Computed values

With LDA, we obtain for the (010) surface of PdNiTe (Pnma) (3.7 Å film) an ionization potential of 4.6 eV. With r2SCAN, we obtain for a neutral In-on-Au antisite (next to 2 Au, 2 In and 4 Sb) in InAu2Sb (Pm) (32-atom cell) a density of states within about 0.4 eV of the Fermi level of 0.366 states/eV per atom. Calculations on the (110) surface of ScHfIrPd (F-43m) (9.2 Å film) with r2SCAN yield a surface energy of 1.5 J/m². With MEAM (force field), we obtain for CoPd (Pmma) a volume of 13 Å³ per atom. With r2SCAN, we obtain for VMoW2Te8 (P3m1) a largest spin moment on one atom of 1.242 μB. With r2SCAN+D3(BJ)-ATM, we obtain for Ta4W3Mo4 (C2/m) a density of states within about 0.4 eV of the Fermi level of 0.520 states/eV per atom. With EAM (force field), we obtain for AlCuPtTi (F-43m) a volume of 15 Å³ per atom. With PET-OMat-S (machine-learned potential), we obtain for the (101) surface of HfSb2 (I4/mcm) (4.5 Å film) a surface energy of 0.8 J/m². With BEEF-vdW, we obtain for iron-site silver (AgFe) in FeRb2Se2O6 (R-3m) (1/4 substitution) a net spin moment of the cell of 13 μB and a largest spin moment on one atom of 3.780 μB. Calculations on a neutral calcium-on-titanium antisite defect (CaTi) in calcium titanate (CaTiO3) (R-3) (40-atom supercell) with r2SCAN yield a net spin moment of the cell of 2 μB and a largest spin moment on one atom of 0.506 μB. With LDA, we obtain for Ga2Zn2Ca2Sr (R-3m) a density of states within about 0.2 eV of the Fermi level of 0.349 states/eV per atom. Calculations on AlMn5 (Cmmm) with PBEsol+DMFT yield a calculated band gap of 0.0 eV. As measured, undoped InGaZnO4 (R-3m) has a band gap of 3.27 eV (powder, optical gap). Calculations on Ir substituting for In in InGaZnO4 (R3m) (1 in 7) with DSH (remark: doubtful) yield a calculated widest gap near the Fermi level of 2.916 eV. With r2SCAN+D4, we obtain for the ordered Na0.8Li0.2I (100) surface (Immm) (6.7 Å thick) a surface energy of 0.3 J/m². With SCAN+rVV10, we obtain for the AgBr3 (11-20) surface (R-3m) (6.3 Å thick) an ionization potential of 6.5 eV. Calculations on a sheet of InAlS3 (Cmc21) (3 layers) with HSE06+D3 yield an ionization potential of 7.6 eV. Calculations on a neutral copper-on-germanium antisite defect (CuGe) in Cu5Ge (C2/m) (36-atom supercell) with BEEF-vdW yield a density of states within about 0.4 eV of the Fermi level of 0.304 states/eV per atom. With PET-OMat-S (machine-learned potential), we obtain for Ca substituting for Ba in BaIrGe (P213) (1 in 8) a substitution energy of 0.1 eV. With PET-OMat-S (machine-learned potential), we obtain for the Zr2Te (100) surface (C2/m) (15.2 Å thick) a surface energy of 0.7 J/m². With GAM, we obtain for nickel-site zinc (ZnNi) in NiRh3 (Pm-3m) (1/8 substitution) (remark: doubtful) a net spin moment of the cell of 19.26 μB. Calculations on Ru substituting for Ir in RbIrTe2 (R-3m) (1 in 7) with r2SCAN yield a lattice constant a of 4.141 Å, a lattice constant c of 23.88 Å, a mean distance from the doped site to its 6 nearest neighbours of 2.722 Å and a change in volume per atom of 0.089 %. With HSE06+D3(BJ), we obtain for a free-standing 2D crystal of BiSbSeTe2 (Cm) (1-layer-thick film) a mean electron effective mass of 0.11 electron masses. In experiments on BaTiO3 (P4mm), the band gap is 3.3 eV (n-type). With HISS, we obtain for titanium-site cobalt (CoTi) in rhombohedral BTO (R3m) (1/9 substitution) (remark: doubtful) a calculated widest gap near the Fermi level of 2.572 eV. Calculations on Ti3Se2 (I4/mmm) with r2SCAN+D3(BJ) yield a lattice constant a of 3.349 Å and a lattice constant c of 16.27 Å.